Simulation summary

DFT-LDA gives Sb at the Ge position in GeSi2O6 (C2) (1 in 4) a calculated widest gap near the Fermi level of 2.398 eV and a calculated gap between filled and empty levels of 0.485 eV.
DFT (PBEsol) gives Zn substituting for Cd in Cs2CdSe2O6 (R-3m) (1 in 4) a calculated widest gap near the Fermi level of 3.780 eV and a calculated gap between filled and empty levels of 3.780 eV.
PBE0@PBE predicts that a neutral O interstitial in SrWO4 (C2/c) (24-atom cell) has a calculated widest gap near the Fermi level of 6.587 eV and a calculated gap between filled and empty levels of 6.587 eV.
HSE06@PBE predicts that a neutral Hg interstitial in HgCd2S2Se (Cm) (36-atom cell) has a calculated widest gap near the Fermi level of 0.784 eV and a calculated gap between filled and empty levels of 0.784 eV.
When TaBiBa2O6 (R-3) is measured, the band gap is 3.2 eV (film, 40 nm, optical absorption). RPBE predicts that Ag at the Ba position in rhombohedral TaBiBa2O6 (1 in 6) (remark: doubtful: the moment doesn't fit the electron count, so bands are partly filled on this k-mesh) has a calculated widest gap near the Fermi level of 2.485 eV and a calculated gap between filled and empty levels of 0.000 eV.
Experimentally, TiBaO3 (P4mm) has a band gap of 3.1 eV (undoped, approximate). DFT (PBEsol) gives La at the Ba position in TiBaO3 (Pm) (1 in 6) a calculated widest gap near the Fermi level of 2.000 eV and a calculated gap between filled and empty levels of 0.000 eV.
DFT-LDA gives a neutral O vacancy in CrGaO3 (R3c) (40-atom cell) a calculated widest gap near the Fermi level of 0.514 eV and a calculated gap between filled and empty levels of 0.514 eV.
As measured, undoped ZrO2 (P21/c) has a band gap of 5.5 eV. DFT (PBEsol) gives Nb substituting for Zr in monoclinic ZrO2 (P21/c) (25% Nb) a calculated widest gap near the Fermi level of 2.907 eV and a calculated gap between filled and empty levels of 0.000 eV.